Simulation summary

| Compound | Symmetry | Case | Functional | Remark | Result | measured |
|---|---|---|---|---|---|---|
| CSi3 | R3m | (11-20) facet, 9.9-Å-thick slab | LDA | doubtful: it includes the strain energy of another functional's geometry | surface energy 1.1 J/m² | - |
| GeSi2N4 | Cc | - | SevenNet-l3i5+D3(BJ) (machine-learned potential) | - | V/N 10 A^3/atom | - |
| PbGeO2 | Pc | - | rev-vdW-DF2 | - | mean interlayer distance 5.520 angstrom | - |
| Cs2ClBr | P4/mmm | neutral chlorine-on-bromine antisite defect, 32-atom cell, μi = μi(pure element) | PET-OMat-S (machine-learned potential) | - | energy of formation -0.4 eV | - |
| Sc3Al2N5 | C2/m | (100) facet, 17.6-Å-thick slab | PBEsol | - | EA 3.2 eV | - |
| Pb2GeSn | R3m | - | LDA | - | density of electronic states g(E) within roughly 0.4 eV on either side of the Fermi level 0.231 states/eV per atom | - |
| monoclinic CoGe | C2/m | (110) facet, 3.6-Å-thick slab | PBE | - | density of electronic states g(E) within roughly 0.2 eV on either side of the Fermi level 0.955 states/eV per atom | - |
| MnSe | R-3m | chlorine incorporated on the selenium sublattice, 1 out of 14 | PBEsol | - | lattice constant a 3.740 angstrom; cell length c 9.181 angstrom; avg. dopant–NN distance (6 neighbors) 2.811 angstrom; per-atom volume change ΔV/V0 -0.617 % | - |
| B1 RbF | - | (001) facet, 14.4-Å-thick slab | r2SCAN | - | EA 0.4 eV | - |
| ThPt2 | Fd-3m | neutral thorium vacancy defect, 24-atom simulation cell, Pt-rich chemical potentials | LDA | doubtful: it includes the strain energy of another functional's geometry | energy of formation -2.4 eV | - |
| Ga5AlP6 | Pm | neutral gallium vacancy defect (site 5 of 5), supercell of 24 atoms | PBEsol | doubtful | net spin magnetization integrated over the cell 0.100 μ_B; largest single-site spin moment (m_max) 0.023 μ_B | - |
| InSbTe3 | R3m | - | revPBE+D3(BJ) | doubtful | density of electronic states g(E) within roughly 0.2 eV on either side of the Fermi level 0.142 states/eV per atom | - |
| MoCrAl | I4mm | (110) facet, 6.6-Å-thick slab | PBE | doubtful | density of electronic states g(E) within roughly 0.2 eV on either side of the Fermi level 0.827 states/eV per atom | - |
| TiO2 | Pnma | fluorine incorporated on the oxygen sublattice (3-fold site), 6.25% F doping | RPBE | doubtful | net spin magnetization integrated over the cell 0.143 μ_B; largest single-site spin moment (m_max) 0.033 μ_B | - |
| bcc Au | - | (111) facet, 3.7-Å-thick slab | PBEsol | - | work function φ 5.2 eV | Au (fcc, Fm-3m): work function 5.503 eV ((111) face, 30 K, laser ARPES) |
| LaTaN2F2 | Cmc2_1 | (110) facet, 7.5-Å-thick slab | PBE | - | valence band maximum below the vacuum level 4.9 eV | - |
| Mg2SSe | R3m | neutral hydrogen interstitial, supercell of 32 atoms | LDA | - | net spin magnetization integrated over the cell 1 μ_B; largest single-site spin moment (m_max) 0.245 μ_B | - |
| Ge2BiSb3Te8 | Pm | neutral copper interstitial, 28-atom cell, μi = μi(pure element) | AM05 | doubtful: it includes the strain energy of another functional's geometry | energy of formation 0.9 eV | - |
| Hf2Ga | I4/mcm | neutral gallium-on-hafnium antisite defect, 24-atom simulation cell, Hf-rich chemical potentials | PBE | - | energy of formation 1.8 eV | - |
| hexagonal-diamond Ge | P63/mmc | (0001) surface, 16.5 Å film, hydrogen-capped | HSE03 | - | calculated direct gap Eg,dir 0.535 eV | - |
| Pd4Sb4Te3Se | R3 | - | PBE | - | calculated band gap 0.0 eV | - |
| Ti2CN | R-3m | neutral carbon vacancy defect, 28-atom cell, μi = μi(pure element) | MACE-MPA-0 (machine-learned potential) | - | energy of formation 1.2 eV | - |
| CdZn3S2Se2 | P3m1 | neutral Cd vacancy, 32-atom cell, from the pure elements | r2SCAN | doubtful: it includes the strain energy of another functional's geometry | energy of formation 2.6 eV | - |
| LaCd | - | (110) slab, roughly 11 Å in thickness, outermost Cd sites occupied by Hg | LDA | - | calculated band gap 0.0 eV | - |
| GeBi2Te4 | R-3m | two-dimensional structure, N = 2 layers | LDA | - | valence band maximum below the vacuum level 5.0 eV | - |
| Ga2AlP2Sb | P3m1 | (11-20) facet, 6.0-Å-thick slab | PBEsol | - | EA 4.9 eV | - |
| SnSiO4 | C222_1 | (110) facet, 15.3-Å-thick slab | PBE0@PBE | - | calculated band gap 5.1 eV | - |
| quartz-type GeO2 | - | (0001) facet, 9.5-Å-thick slab | PBEsol | - | EA 4.7 eV | - |
| B27 TiSi | - | (100) facet, 12.9-Å-thick slab | PBE | doubtful: it includes the strain energy of another functional's geometry | surface energy 2.4 J/m² | - |
| cubic GaAs | - | (110) facet, 4.0-Å-thick slab | rev-vdW-DF2 | doubtful: it includes the strain energy of another functional's geometry | surface energy 0.6 J/m² | surface energy 0.76 J/m² ((110) face, fracture surface energy) |
| hexagonal NbSi2 | - | (0001) facet, 11.0-Å-thick slab | PBE | - | density of electronic states g(E) within roughly 0.2 eV on either side of the Fermi level 0.757 states/eV per atom | - |
| YScAlN3 | C2/m | neutral oxygen interstitial, 36-atom cell, μi = μi(pure element) | MACE-MPA-0 (machine-learned potential) | - | energy of formation 0.4 eV | - |